CoCO3 (R-3c), spins alternating (10-10) planes by DFT (PBE) → magnetic moment 0.0 μB per atom
PtFeTa (P-62m) by DFT (PBE) → magnetic moment 0.7 μB per atom
RuTaO4 (Cmmm) by PBE+U → magnetic moment 0.2 μB per atom
CaRuO3 (Pnma), +1.6% uniaxial strain along [100] by DFT (PBEsol) → magnetic moment 0.2 μB per atom
vanadium diselenide (P-3m1) by PBE+D3(BJ) (remark: not the ground state; doubtful) → magnetic moment 0.2 μB per atom
HfTi2PbO6 (R32) by AM05 → magnetic moment 0.1 μB per atom
nickel (P6/mmm) by DFT (PBEsol) → magnetic moment 0.6 μB per atom [observed: Ni (fcc, Fm-3m): saturation moment per atom = 0.62 μB]
Ni2PdPt3Fe2 (Pmm2), -2.4% [001] uniaxial strain by DFT (LDA) → magnetic moment 1.1 μB per atom
MnTiCaSrO6 (Pmmm) by RPBE → magnetic moment 0.3 μB per atom
CrNiSe2 (P-3m1), +1.6% uniaxial strain along [1-100] by HSEsol → magnetic moment 0.5 μB per atom
ZrCo3Rb2F12 (R-3m) by DFT (r2SCAN) → magnetic moment 0.2 μB per atom
AlCuCo2 (P4/mmm) by r2SCAN+rVV10 → magnetic moment 0.5 μB per atom
VFeTlF6 (Imma) by PBE+U → magnetic moment 0.0 μB per atom
Co3Ag2 (R-3m), at the lattice parameters of Ag2Cu3 by DFT (r2SCAN) → magnetic moment 1.1 μB per atom
MnBPO5 (P3_121) by PBE+U → magnetic moment 0.2 μB per atom
AlFe3O6 (R3), -0.8% [0001] uniaxial strain by DFT (PBE) → magnetic moment 0.5 μB per atom
Ni2Pt (I4/mmm), at the lattice parameters of FeNi2 by DFT (PBEsol) → magnetic moment 0.5 μB per atom
PdCo (R-3m), at a pressure of 3 GPa by DFT (r2SCAN) → magnetic moment 1.1 μB per atom [observed: PdCo (phase not stated) at ambient pressure: saturation moment per atom = 1.16 μB]
Nb2TiNaO6 (P4/mmm) by DFT (PBE) → magnetic moment 0.2 μB per atom
Mn2Ca3O5 (Immm) by PBE+U → magnetic moment 0.8 μB per atom
Ce2BeAs2Te (P-6m2), at a pressure of 3 GPa by DFT (PBEsol) → magnetic moment 0.3 μB per atom
praseodymium cuprate (I4/mmm), -3% [100] uniaxial strain by DFT (PBEsol) → magnetic moment 0.5 μB per atom
Ni3Pt3FeMn (P-4m2), biaxially strained by +1.5% in the (001) plane by DFT (PBE) → magnetic moment 1.3 μB per atom
Cu2AgCo (P4/mmm), at a pressure of 5 GPa by DFT (PBE) → magnetic moment 0.4 μB per atom
ordered Cd2MnS1.5Se1.5 (P3m1), at the lattice parameters of Cd4Zn2S3Se3 by DFT (PBE) → magnetic moment 0.8 μB per atom
MnKI3 (P6_3/mmc) by PW91+U → magnetic moment 0.0 μB per atom
VCo2O3F3 (Pmn2_1) by DFT (r2SCAN) → magnetic moment 0.7 μB per atom
BaMnSb2 (I4/mmm), at 1 GPa by DFT (PBEsol) → magnetic moment 0.0 μB per atom
silver chromium diselenide (R3m), at the lattice parameters of AgCrS2 by DFT (PBEsol) → magnetic moment 0.7 μB per atom [observed: unstrained AgCrSe2 (hexagonal delafossite-type, polar R3m): saturation moment per atom = 0.7 μB (single crystal, in a saturating field, pulsed-field magnetization)]
MnFe2Co (P2/m), -1% biaxial strain in the (001) plane by DFT (PBE) → magnetic moment 2.0 μB per atom
Mn2SeTe (P2/m), +3% uniaxial strain along [001] by DFT (PBEsol) → magnetic moment 0.0 μB per atom
Fe2Y (P6_3/mmc), biaxially strained by +0.75% in the (0001) plane by DFT (PBE) → magnetic moment 1.0 μB per atom [observed: unstrained Fe2Y (Fd-3m): saturation moment per atom = 0.9333 μB]